DFT results

| crystal | space group | case | experimental value | method | remark | result |
|---|---|---|---|---|---|---|
| AuCuRb2Se2 | #12 | +1% uniaxial strain along [001] | - | r²SCAN | - | energy relative to the unstrained cell 0.407 meV/atom; uniaxial stress, positive in tension 0.372 GPa |
| chalcopyrite CuGaS2 | I-42d | - | volume 18.75 Å³/atom (diffraction) | HISS+SOC | - | volume 18.7 Å³ per atom |
| MoN3Y | #26 | - | - | PBEsol | - | bulk modulus 152 GPa |
| GaIn4P3Sb2 | #160 | +1.6% biaxial strain in the (11-20) plane | - | r2SCANh+SOC | - | volume 28.6 Å³ per atom |
| AgCu3Ni | #44 | -1.5% biaxial strain in the (001) plane | - | PBEsol | - | density of states within about 0.2 eV of the Fermi level 0.467 states/eV per atom; energy relative to the unstrained cell 3.081 meV/atom; mean in-plane stress, positive in tension -2.606 GPa |
| Ba2O7V2 | #12 | - | - | PET-MAD-S 1.6 (machine-learned potential) | - | highest zone-centre vibration of the computed cell 891.8 cm⁻¹ |
| CdNa2S2Se2Si | #42 | - | - | PBEsol | - | formation energy -0.79 eV per atom |
| HfS2 | C2/m | - | - | AM05 | doubtful: it includes the strain energy of another functional's geometry | formation energy -1.43 eV per atom |
| HfRh4Zr | #216 | - | - | MACE-MPA-0 (machine-learned potential) | - | volume 16.6 Å³ per atom |
| HgBe4SSe4 | R3m | - | - | SOGGA | - | calculated smallest direct gap 0.657 eV |
| CLiNiRh2 | #123 | on the lattice of MgRh2NiC | - | PBEsol | without LO-TO splitting | highest zone-center phonon 571 cm⁻¹ |
| AlAs2Ga2P | #119 | -0.8% biaxial strain in the (001) plane | - | GFN1-xTB (tight binding) | - | volume 22.5 Å³ per atom |
| LiNa3O4Sr2 | #8 | -1% biaxial strain in the (100) plane | - | MACE-MPA-0+D3(BJ) (machine-learned potential) | - | volume 14.4 Å³ per atom |
| LiN3 | #140 | - | - | optPBE-vdW | - | electron effective mass 1.07 electron masses |
| NaLiAg2HfS4 | P-42m | -2% biaxial strain in the (001) plane | - | rev-vdW-DF2 | - | volume 24.3 Å³ per atom |
| NiSi2Y | #38 | - | - | PBEsol | - | formation energy -0.47 eV per atom |
| In3Al2P4Sb | R3m | on the lattice of In3Al2As4Sb | - | r²SCAN | without LO-TO splitting | highest zone-center phonon 401 cm⁻¹ |
| Hf3Ir2Cu | P4/mmm | - | - | SevenNet-l3i5 (machine-learned potential) | doubtful: it relaxed to a cell whose proportions differ from the given one's by over 8% | volume 17.4 Å³ per atom |
| CaMg3Se4 | #8 | -3.6% uniaxial strain along [010], other dimensions held | - | r²SCAN | - | lowest optical phonon at the zone centre (negative if imaginary) 29.38 cm⁻¹; mean electronic relative permittivity 4.168; long-wavelength refractive index (mean over directions) 2.042 |
| zinc blende CdSe | - | +3% uniaxial strain along [110], other dimensions held | - | SevenNet-l3i5 (machine-learned potential) | - | lowest optical phonon at the zone centre (negative if imaginary) 151.7 cm⁻¹ |
| Zn2Cu | P4/nmm | -3.6% biaxial strain in the (001) plane, other dimensions held | - | PBEsol | without LO-TO splitting | highest zone-center phonon 258 cm⁻¹ |
| CuNi | #221 | - | - | PET-OMat-S (machine-learned potential) | without LO-TO splitting | highest zone-center phonon 265 cm⁻¹ |
| Al3Ga | #65 | - | - | LDA | doubtful | mean Fermi velocity 11.94 10⁵ m/s |
| Ta2Al3Si | Fmmm | - | - | r2SCAN+SOC | - | formation energy -0.02 eV per atom |
| Ti3SnO8 | Immm | - | - | rigid-ion Morse (force field) | - | volume 10.8 Å³ per atom |
| Ta5Rh2 | I4/mmm | - | - | r²SCAN | - | formation energy -0.26 eV per atom |
| Li4S4SeTe | #12 | - | - | PBEsol | without LO-TO splitting | highest zone-center phonon 348 cm⁻¹ |
| InV3 | #223 | - | - | r²SCAN | - | magnetic moment 0.48 μB per atom |
| CrMn2Ni | P4/mmm | -0.75% uniaxial strain along [100] | - | PBEsol | doubtful; without LO-TO splitting | highest zone-center phonon 291 cm⁻¹ |
| BaMg2AgSi | I4mm | - | - | PBEsol | - | volume 24.4 Å³ per atom |
| H3Nb2S6Ta | #8 | - | - | LDA | doubtful | electron effective mass 0.63 electron masses |
| Nb3Ta4 | #191 | - | - | HSE12 | - | volume 18.4 Å³ per atom |